HSE predicts that Fe2W2O9 [R-3c] has a calculated band-gap energy of 2.9 eV. r2SCAN+rVV10 predicts that 1T-ZrTe2 [P-3m1, trigonal] has a calculated band-gap energy of 0.0 eV. r2SCAN+rVV10 predicts that CuInXeBr4 [P-3, trigonal] has a calculated band-gap energy of 1.3 eV. GGA-PBEsol gives Th4CoPd14In [C2/m, monoclinic] a calculated band-gap energy of 0.0 eV. HSE predicts that CrSi2N4 [Fd-3m, cubic] has a calculated band-gap energy of 2.3 eV. r²SCAN gives HoTi2Al [Pbcm] (remark: 4f levels left out) a calculated band-gap energy of 0.0 eV. r2SCAN+U predicts that Mg3Mn2O5 [I4/mmm] has a calculated band-gap energy of 2.8 eV. r²SCAN gives Mn6InSb [P-6m2, hexagonal] a calculated band-gap energy of 0.0 eV. In the lab, CsAu (Pm-3m) shows an optical gap of 2.5 eV (strong excitonic absorption threshold, weaker absorption at lower energies, optical absorption). HSE gives B2 CsAu a calculated band-gap energy of 1.2 eV. When CrB2 (P6/mmm) is measured, the band gap is 0 eV (a metal, no gap). HSE predicts that AlB2-type CrB2 has a calculated band-gap energy of 0.0 eV. r²SCAN predicts that Ba3LaCuAs4 [Pmn2_1, orthorhombic] (spin polarization neglected) has a calculated band-gap energy of 0.1 eV. HSE gives Sc2CrMoN4 [P1] a calculated band-gap energy of 1.4 eV. r²SCAN predicts that In2Mo3N6 [P63/mcm] has a calculated band-gap energy of 0.0 eV. r²SCAN predicts that GaRuNbO6 [P2_1/c, monoclinic] has a calculated band-gap energy of 0.5 eV. HSE predicts that Th3P2N2 [I2_13, cubic] has a calculated band-gap energy of 0.1 eV. HSE gives Zn6Fe10S21 [Cm, monoclinic] a calculated band-gap energy of 0.0 eV. r²SCAN predicts that Ta3Te [Cmcm] has a calculated band-gap energy of 0.0 eV. HSE06 with spin-orbit coupling gives Pd3Si2S6 [R-3m, rhombohedral] a calculated band-gap energy of 2.4 eV. r²SCAN predicts that Co2NiPt [Ama2, orthorhombic] has a calculated band-gap energy of 0.0 eV. PBE0 predicts that CrF3 [R-3c, rhombohedral] has a calculated band-gap energy of 6.0 eV. Experiment gives Cu2AlCrO4 (alloy, R-3m) a smallest direct gap of 3.17 eV (film, transmittance). r2SCAN+U gives Cu2AlCrO4 [P-3m1] a calculated band-gap energy of 2.5 eV. HSE gives BeNiAlO4 [P2_1/c, monoclinic] a calculated band-gap energy of 2.4 eV. HSE predicts that AlBO3 [Cc, monoclinic] has a calculated band-gap energy of 8.0 eV. r²SCAN gives BeMoO4 [I-4] a calculated band-gap energy of 4.5 eV. r2SCAN+U gives Li5Cu3Mn4O12 [C2/m, monoclinic] a calculated band-gap energy of 1.1 eV. r²SCAN predicts that Hf3Si5 [P-6m2, hexagonal] has a calculated band-gap energy of 0.0 eV. r²SCAN predicts that K5Sr3Nb4Mo4O24 [C2, monoclinic] has a calculated band-gap energy of 0.0 eV. r2SCAN+rVV10 predicts that CuCoAuSe3 [P2_1/c, monoclinic] has a calculated band-gap energy of 0.0 eV. HSE gives K4LiInSn3 [Cc, monoclinic] a calculated band-gap energy of 0.9 eV. HSE predicts that Ba4Zn3Fe2Si3O16 [P1, triclinic] has a calculated band-gap energy of 4.2 eV. Measurements on B2O3 (P3121) find a band gap of 9.0 eV (α, hexagonal). PBE0 gives alpha-B2O3 [P3121] a calculated band-gap energy of 9.2 eV. HSE predicts that MnS [I4/m, tetragonal] has a calculated band-gap energy of 3.4 eV.